Computed values

[DFT-r2SCAN] Ti3Au (P4/mmm): calculated density = 8.305 g/cm^3, mean nearest-neighbour distance = 2.856 Å, lattice parameter a = 2.959 Å, c lattice constant = 7.778 Å, average Ti-site bond length (12 nearest neighbors) = 2.890 Å
[DFT-r2SCAN] Sn4N2TeSe (P-6m2): calculated density = 7.090 g/cm^3, mean nearest-neighbour distance = 2.635 Å, lattice parameter a = 3.762 Å, c lattice constant = 13.56 Å, average N-site bond length (6 nearest neighbors) = 2.535 Å
[DFT-PBEsol] Ti7Ni (Im-3m): isotropic Poisson ratio (VRH) = 0.398, longitudinal wave speed cL in a polycrystal = 5.498 km/s, vt (polycrystal) = 2.267 km/s, Debye temperature from elastic constants = 306.4 K
[MS0] ZrPt2Cu (I4/mmm): mean density of states in a window of roughly ±0.2 eV centred on EF = 0.376 states/eV per atom, mean magnitude of the group velocity on the Fermi surface = 5.877 10⁵ m/s
[MS0] Ti6W5Rh (Immm) (remark: doubtful: it includes the strain energy of another functional's geometry): ΔHf = -0.12 eV/atom
[EAM (force field)] TiPdNi4 (F-43m), uniaxially strained by +1.2% along [001]: mean atomic volume = 12.8 Å³/atom
[DFT (LDA)] ZrMoSi (P-62m): mean density of states in a window of roughly ±0.2 eV centred on EF = 1.076 states/eV per atom
[DFT-r2SCAN] Zr5S4 (I4/m), under biaxial strain of +0.75% in the (001) plane: lattice parameter a = 10.28 Å, c lattice constant = 3.536 Å, calculated density = 5.196 g/cm^3, mean nearest-neighbour distance = 2.652 Å, shortest Zr–neighbor distance in the first coordination shell = 2.643 Å, maximum distance from Zr to its first-shell neighbors = 3.030 Å
[MEAM (force field)] wurtzite silicon carbide, B4-type starting model: mean atomic volume = 10.3 Å³/atom; vs measured: volume = 10.34 Å³/atom (diffraction)
[SevenNet-0+D3(BJ) (machine-learned potential)] NaBaTiBiO6 (F-43m), -1% biaxial strain in the (001) plane: mean atomic volume = 13.4 Å³/atom
[MACE-MPA-0 (machine-learned potential)] MnCo4Fe4 (I4/mmm): VRH shear modulus G = 51.59 GPa, Young's modulus E in the Hill approximation = 136.1 GPa, C11 = 256.8 GPa, C12 = 18.48 GPa, C13 = 95.66 GPa, C33 = 198.3 GPa
[DFT-HSE06] PtHgF6 (R-3), using the NiHgF6 cell parameters: calculated Eg (direct) = 3.889 eV
[DFT-PBEsol] LiIBr2 (R-3m): C44 = -2.46 GPa
[MN15-L] Li4CdN2 (C2/m), +1.2% biaxial strain in the (0001) plane (remark: doubtful): extinction coefficient κ (λ = 589 nm) = 0.384
[SevenNet-l3i5 (machine-learned potential)] AlGa2N2P (Imm2): ΔHf = -0.45 eV/atom
[DFT-PBEsol] Zr5Mn3 (P4/mmm), using the Ta5Mn3 cell parameters: mean density of states in a window of roughly ±0.2 eV centred on EF = 0.904 states/eV per atom
[DFT-PBEsol] Sc2GeO5 (C2/c), uniaxially strained by +1% along [010]: ε(0) = 12.2
[DFT-r2SCAN] MoAs2 (C2/m), +3.6% biaxial strain in the (001) plane, other dimensions held: mean density of states in a window of roughly ±0.2 eV centred on EF = 0.436 states/eV per atom, elastic strain energy = 41.58 meV atom⁻¹, half-trace of the in-plane stress tensor (compression negative) = 9.928 GPa
[PBEsol+U] ScPt3Ge (P4mm): mean atomic volume = 17.8 Å³/atom
[HSE03] WIrNi4 (F-43m), -1.5% biaxial strain in the (001) plane: calculated VBM–CBM gap = 0.00 eV
[SevenNet-l3i5 (machine-learned potential)] SrTiSb (I4/mmm) (remark: doubtful: it relaxed to a cell whose proportions differ from the given one's by over 8%): ΔHf = -0.62 eV/atom
[PET-OMat-S (machine-learned potential)] MnAgTl2Te4 (I-42m): mean atomic volume = 36.4 Å³/atom
[DFT-PBEsol] Lu3As2Se (P-3m1): mean atomic volume = 22.0 Å³/atom
[r2SCAN+rVV10] Cu4P2O9 (Pnma), on the lattice of Ni4P2O9: calculated VBM–CBM gap = 0.63 eV